Simulation summary

evGW@r²SCAN gives ZrSe2I2 (space group C2/m) a calculated smallest direct gap of 2.613 eV.
GW (G₀W₀@PBE) gives cubic perovskite CsHgF<sub>3</sub> a calculated smallest direct gap of 4.766 eV.
DFT-PBEsol gives CaMgTe<sub>2</sub> (space group R-3m) (-3.6% (0001) biaxial strain, out-of-plane dimension fixed) an energy difference ΔE with respect to the unstrained lattice of 26.34 meV atom⁻¹ and a ⟨σ<sub>∥</sub>⟩ (tension positive) of -4.458 GPa.
DFT (r2SCAN) gives ordered Al<sub>1.5</sub>Ga<sub>0.5</sub>S<sub>2</sub>Se (space group Cm) (lattice parameters set to Al<sub>3</sub>InS<sub>4</sub>Se<sub>2</sub> values) a lowest zone-center optical phonon frequency (negative if imaginary) of 57.33 cm⁻¹.
r²SCAN0 gives SrZrN2 (space group R-3m) (+3.6% biaxial strain in the (0001) plane, other dimensions held) a calculated smallest direct gap of 2.682 eV.
DFT-PBEsol predicts that ordered ScIn<sub>0.5</sub>Ga<sub>0.5</sub>O<sub>3</sub> (space group P-3m1) has a formation enthalpy of -2.54 eV atom⁻¹.
DFT (r2SCAN) gives W<sub>3</sub>Fe<sub>5</sub> (space group P4/mmm) (at p = 1.5 GPa) a volume per atom of 13.0 Å³/atom.
MACE-MPA-0 (machine-learned potential) gives delafossite AgInO<sub>2</sub> (space group R-3m) (-1% uniaxial strain parallel to [11-20]) a volume per atom of 15.5 Å³/atom. Experiment gives unstrained AgInO2 (R-3m) a volume of 14.63 Å³/atom (diffraction).
DFT-PBEsol predicts that Al<sub>6</sub>Ge<sub>5</sub> (space group R-3c) (remark: without LO-TO splitting) has a highest-frequency Γ mode without LO–TO splitting of 348 cm⁻¹.
DFT-PBEsol gives ordered In<sub>0.5</sub>Ga<sub>0.25</sub>Al<sub>0.25</sub>Sb (space group I-4) an elastic constant C<sub>33</sub> of 70.19 GPa, an elastic constant C<sub>44</sub> of 32.30 GPa, a Poisson's ratio from the Hill-averaged bulk and shear moduli of 0.276, a H<sub>V</sub> (empirical estimate) of 3.792 GPa, a polycrystalline longitudinal sound velocity of 3.892 km s⁻¹ and an aggregate shear-wave velocity V<sub>S</sub> of 2.167 km s⁻¹.
DFT (r2SCAN) predicts that Cs2Na3LiAsP (space group Pm) has a volume per atom of 31.3 Å³/atom.
DFT-PBEsol predicts that Fr<sub>2</sub>MnI<sub>2</sub>Cl<sub>4</sub> (space group I4/mmm) ((001)-plane biaxial strain: -1%) (remark: without LO-TO splitting) has a highest-frequency Γ mode without LO–TO splitting of 340 cm⁻¹.
DFT-PBEsol gives PtAg3 (space group Pm-3m) (+1% uniaxial strain along [111]) a N(E) within ~0.2 eV of E<sub>F</sub> of 0.334 states/eV per atom, a Fermi-surface average of v<sub>F</sub> of 8.476 10⁵ m/s, an energy difference ΔE with respect to the unstrained lattice of 0.699 meV atom⁻¹ and a longitudinal stress in uniaxial tension (+) or compression (−) of 1.534 GPa.
hybrid DFT (HSE06) gives Ra<sub>3</sub>BaO<sub>4</sub> (space group Cmmm) a formation enthalpy of -2.41 eV atom⁻¹.
DFT-PBEsol predicts that Mg<sub>4</sub>IrPtSi<sub>2</sub> (space group P-6m2) has a N(E) within ~0.2 eV of E<sub>F</sub> of 0.164 states/eV per atom, a polycrystalline shear modulus in the Voigt-Reuss-Hill approximation of 71.86 GPa, a modulus of elasticity (Hill average) of 177.6 GPa, an elastic constant C<sub>11</sub> of 256.2 GPa, an elastic constant C<sub>12</sub> of 113.3 GPa and an elastic constant C<sub>13</sub> of 39.69 GPa.
r²SCAN+D3(BJ)-ATM gives Ti6In2N (space group P-3m1) a calculated bandgap of 0.00 eV.